First-principles data

Pt2Sc2O7 in Fd-3m; B3LYP; formation energy per atom -2.15 eV/atom
Ag5SbS4 in Cmc21; r2SCAN+rVV10; formation energy per atom -0.17 eV/atom
TaCo47Ga16 in Fmm2; DFT-r2SCAN; formation energy per atom -0.09 eV/atom
Ca8Y in I4/mmm; DFT-r2SCAN; formation energy per atom 0.05 eV/atom
ZrMn6GaSi5 in P-6m2; DFT-r2SCAN; formation energy per atom -0.38 eV/atom
GdHg3 in P63/mmc; DFT-r2SCAN; formation energy per atom -0.41 eV/atom
InGa2Te3 in C2/m; r2SCAN+rVV10; formation energy per atom -0.41 eV/atom
Ag2CuAsS4 in I-42m; DFT-HSE06; formation energy per atom -0.18 eV/atom
orthorhombic CaVO3 in Pnma; r2SCAN+U+rVV10; formation energy per atom -2.96 eV/atom
Bi2Cd3Al2Te3 in R3m; r2SCAN+rVV10; formation energy per atom -0.30 eV/atom
rock-salt HfC in Fm-3m, no spin; DFT-r2SCAN; formation energy per atom -1.10 eV/atom; vs measured: HfC (B1, Fm-3m): formation enthalpy = -230.3 kJ/mol, or -1.193 eV/atom (298 K)
BaSrLuBiO6 in Pc; DFT-r2SCAN; formation energy per atom -2.66 eV/atom
Ni20Al3B6 in Fm-3m; DFT-r2SCAN; formation energy per atom -0.40 eV/atom
CsMn4S8 in R-3m; DFT-r2SCAN; formation energy per atom -0.94 eV/atom
Hf5Zn3 in P4/mmm; r2SCAN+rVV10; formation energy per atom -0.21 eV/atom
Li4Zr3O8 in P2/c; DFT-r2SCAN; formation energy per atom -3.06 eV/atom
Sm2(CN2)3 in C2/m; DFT-r2SCAN; formation energy per atom -0.91 eV/atom
Sc2OsSn in P4/mmm; DFT-r2SCAN; formation energy per atom -0.59 eV/atom
FeIr8 in I4/mmm; DFT-r2SCAN; formation energy per atom -0.03 eV/atom
Sc2MoO6 in P42/mnm; DFT-r2SCAN; formation energy per atom -3.06 eV/atom
Ca2MgZn in Fm-3m; DFT-r2SCAN; formation energy per atom -0.11 eV/atom
ScZrBi in I4/mmm; r2SCAN+rVV10; formation energy per atom -0.60 eV/atom
Ho3Rh9Sn3Si2 in P-62m; DFT-r2SCAN; formation energy per atom -0.95 eV/atom
Pr24Mg7Bi in P4/mmm; DFT-r2SCAN; formation energy per atom -0.09 eV/atom
BaAuZn2Ge in I4mm; DFT-r2SCAN; formation energy per atom -0.51 eV/atom
melilite-type Y2Be2SiO7; DFT-r2SCAN; formation energy per atom -3.45 eV/atom
Ba2Ni in C2/m; DFT-r2SCAN; formation energy per atom 0.02 eV/atom
Sb4SiO4(PO4)2(SO4) in Cm, no spin; vdW-DF-cx; formation energy per atom -1.82 eV/atom
Cu2MgSiS4 in Pmn21; r2SCAN+rVV10; formation energy per atom -0.85 eV/atom
Fe2B in I4/mcm; DFT-PBEsol; formation energy per atom -0.36 eV/atom; vs measured: formation enthalpy = -0.2311 eV/atom (powder, 298 K)
Ag2CuPO4 in P1; DFT-HSE06; formation energy per atom -1.19 eV/atom
HfCo2Al5 in I4/mmm; DFT-r2SCAN; formation energy per atom -0.48 eV/atom